Simulation summary

PBEsol gives ordered Ge0.25Si0.75 (P3m1) (-0.8% uniaxial strain along [0001]) (remark: without LO-TO splitting) a highest phonon wavenumber at q = 0 (without LO–TO splitting) of 491 1/cm. When Ge0.25Si0.75 (diamond-type random alloy, Fd-3m) is measured, the highest zone-centre phonon is 502 cm⁻¹ (film, 300 K, Raman scattering).

PBE gives a sheet of PdTa2S4Se2 a density of electronic states g(E) within roughly 0.2 eV on either side of the Fermi level of 0.147 states/eV per atom.

HSE06@PBE predicts that K3TaNb2O9 (P4/mmm) has a calculated electronic band gap of 3.4 eV.

r²SCAN gives a two-dimensional structure of Sn2BiNbO6 (+0.8% biaxial strain in its plane) a nearest-neighbor distance averaged over all atoms of 2.073 Å, a thickness between the outermost atoms of 4.354 Å, a minimum first-shell distance around Sn of 2.161 Å and a longest Sn bond length in the first coordination shell of 2.161 Å.